Computed values

## Sc₀.₇₅Bi₀.₂₅FeO₃ (R3c), random mixed crystal
r2SCAN+U results
mean atomic volume: 11.3 Å³/atom

## Mo₀.₂₅Ta₀.₇₅ (Im-3m), random mixed crystal
r2SCAN results
mean atomic volume: 17.4 Å³/atom

## Ru₀.₃₇₅Zr₀.₆₂₅O₂ (Pbcn), random mixed crystal
r2SCAN results
mean atomic volume: 11.8 Å³/atom

## RuSi0.25Ge0.75 (P213), random alloy
r2SCAN results
mean atomic volume: 14.0 Å³/atom

## SbPS (P1)
r2SCAN+rVV10 results
mean atomic volume: 26.4 Å³/atom

## Ag₂Ga₂SeS₃ (C2)
r2SCAN results
mean atomic volume: 22.3 Å³/atom

## Ti₀.₂₄₂Sn₀.₇₅₈Se₂ (P-3m1), random mixed crystal
r2SCAN+rVV10 results
mean atomic volume: 25.5 Å³/atom

## Y₁.₅Gd₀.₅BiO₂ (I4/mmm), random mixed crystal
r2SCAN results
mean atomic volume: 20.4 Å³/atom

## IrV₃O₉ (C2/c)
r2SCAN results
mean atomic volume: 15.4 Å³/atom

## Bi₀.₅Gd₀.₅VO₄ (I4₁/amd), random mixed crystal
r2SCAN results
mean atomic volume: 14.0 Å³/atom

## α-lanthanum disulphide
r2SCAN results
mean atomic volume: 23.4 Å³/atom
experiment: LaS2 (Pnma): volume 22.93 Å³/atom (diffraction)

## Cu₄In₃AlSe₈ (P1)
r2SCAN results
mean atomic volume: 23.8 Å³/atom

## Ru₀.₇₅Ta₁.₂₅O₅ (C2/c), random mixed crystal
r2SCAN results
mean atomic volume: 11.5 Å³/atom

## Mn₃Ag₀.₅Cu₀.₅N (Pm-3m), random mixed crystal
r2SCAN results
mean atomic volume: 12.6 Å³/atom

## Ni₂Si₀.₇₅Fe₀.₂₅O₄ (Fd-3m), random mixed crystal
r2SCAN+U results
mean atomic volume: 9.5 Å³/atom

## Co₂Fe₀.₇₅Ta₀.₂₅Ga (Fm-3m), random mixed crystal
r2SCAN results
mean atomic volume: 11.8 Å³/atom

## Hg0.886Cd0.114Te (F-43m), random alloy
r2SCAN+rVV10 results
mean atomic volume: 34.7 Å³/atom

## BaGe₀.₃₇₅Si₀.₆₂₅O₃ (P2₁2₁2₁), random mixed crystal
r2SCAN results
mean atomic volume: 16.5 Å³/atom

## HfRh0.5Co0.5 (Pm-3m), random alloy
r2SCAN results
mean atomic volume: 16.7 Å³/atom

## Ir₃Si₅ (P2₁/c)
r2SCAN results
mean atomic volume: 14.8 Å³/atom

## IrSiSe (P21/c)
r2SCAN results
mean atomic volume: 17.4 Å³/atom

## Ti5Si0.75Ga2.25 (P63/mcm), random alloy
r2SCAN results
mean atomic volume: 16.2 Å³/atom

## Ta₀.₅W₁.₅B (I4/mcm), random mixed crystal
r2SCAN results
remark: The cell didn't keep the structure that is given, since the atoms of one kind of site moved 0.16 Å together, so its values are those of a distorted form
mean atomic volume: 12.6 Å³/atom

## V₀.₁₂₅In₀.₈₇₅N (P6₃mc), random mixed crystal
r2SCAN results
mean atomic volume: 15.1 Å³/atom

## C14H22Cd2N6O12 (P-1)
r2SCAN+rVV10 results
mean atomic volume: 9.3 Å³/atom

## Cd₀.₆₂₉Hg₀.₃₇₁Te (F-43m), random mixed crystal
r2SCAN+rVV10 results
mean atomic volume: 34.6 Å³/atom

## LaRuSi (P4/nmm)
r2SCAN results
mean atomic volume: 21.6 Å³/atom
experiment: volume 20.92 Å³/atom (diffraction)

## Sr₂CuAl (R3m)
r2SCAN+rVV10 results
mean atomic volume: 33.7 Å³/atom

## PbTaS₂ (P6₃/mmc)
r2SCAN results
mean atomic volume: 21.9 Å³/atom

## Ge₀.₁₃₃Hg₀.₈₆₇Te (F-43m), random mixed crystal
r2SCAN+rVV10 results
remark: The cell didn't keep the structure that is given, since its atoms lie 0.42 Å (rms) from their sites and it was strained by 5%, so its values are those of a distorted form
mean atomic volume: 33.9 Å³/atom

## Sc(IO3)3 (R-3)
r2SCAN+rVV10 results
mean atomic volume: 14.6 Å³/atom
experiment: volume 14.67 Å³/atom (diffraction)

## Nb₀.₇₅Cr₂.₂₅B₄ (Immm), random mixed crystal
r2SCAN results
mean atomic volume: 8.8 Å³/atom